DFT-PBEsol gives the (100) surface of V7Mo2 (C2/m) (4.5 Å film) a theoretical bandgap energy of 0.00 eV.

DFT-r2SCAN gives a copper substitutional on zinc (site 4 of 4) in trigonal Mg4Zn4S5Se3 (P3m1) (1/12 substitution) (remark: doubtful: the moment doesn't fit the electron count, so bands are partly filled on this k-mesh) a theoretical largest Eg near the Fermi energy of 1.721 eV and a theoretical E_LUMO − E_HOMO of 0.000 eV.

r²SCAN+D3(BJ) predicts that the (110) surface of RhZnSb (F-43m) (8.6 Å film) has a surface energy per unit area of 1.30 J/m².

r²SCAN+D3(BJ) predicts that the (110) surface of CaBi (P4/mmm) (10.5 Å film) has a surface energy per unit area of 0.57 J/m².

r²SCAN+rVV10 predicts that a neutral Rh vacancy (4-fold site) in Sc2VRh5B2 (P4/mbm) (40-atom cell) has a DOS near EF (about ±0.4 eV) of 0.430 states/eV per atom, a spin polarization around the Fermi energy of 34.75 %, a net μ_spin per cell of 5.438 Bohr magnetons and a maximum site-projected spin moment of 1.169 Bohr magnetons.

HSE12s gives a (100) slab of orthorhombic RbCu2I3 (Pnma) (film 13.9 angstroms in thickness) a theoretical bandgap energy of 3.74 eV.

DD-RSH-CAM gives Rh substituting for Co in LiCoC4O4 (P-43m) (1 in 4) a theoretical largest Eg near the Fermi energy of 7.312 eV and a theoretical E_LUMO − E_HOMO of 7.312 eV.

DFT-r2SCAN predicts that Hf3Ir (Pm-3n) has a V/N of 19.0 Å³/atom.

DFT-r2SCAN predicts that a (100) slab of tetragonal SrMg2Rh2 (P4/mbm) (film 3.9 angstroms in thickness) has a DOS near EF (about ±0.2 eV) of 0.336 states/eV per atom.

rev-vdW-DF2 gives tetragonal Y2Pd5Ag (I4/mmm) a DOS near EF (about ±0.4 eV) of 0.186 states/eV per atom.

DFT-r2SCAN gives a neutral Ga interstitial in In3GaPSb3 (R3m) (32-atom cell) (remark: doubtful: the result may have an error that comes from the set-up or the analysis) a largest displacement of a host atom of 2.648 Å.

PET-MAD-S 1.6+D3(BJ) (machine-learned potential) predicts that monoclinic Pb2HgS2I2 (C2/m) (remark: without LO-TO splitting) has a highest-frequency Γ mode without LO–TO splitting of 366 1/cm.

r²SCAN+rVV10 predicts that β-PbO (Pbcm) has an a of 5.930 Å, a unit-cell edge length b of 5.509 Å and a cell length c of 4.706 Å. Experiment gives PbO (Pbcm) a = 5.891, b = 5.489, c = 4.775 Å (diffraction, on the paper's own axes).

GFN1-xTB (tight binding) predicts that a neutral silicon self-interstitial in monoclinic Ge5Si4C (Cm) (supercell size: 30 atoms) has a DOS near EF (about ±0.4 eV) of 0.257 states/eV per atom.

r²SCAN+D3(BJ) predicts that monoclinic bismuth dioxide (C2/c) has an enthalpy of formation of -1.15 eV per atom.

DFT-r2SCAN predicts that a neutral Po vacancy in Rb5AuO2Po (P4/mmm) (36-atom cell) has a theoretical largest Eg near the Fermi energy of 0.853 eV and a theoretical E_LUMO − E_HOMO of 0.129 eV.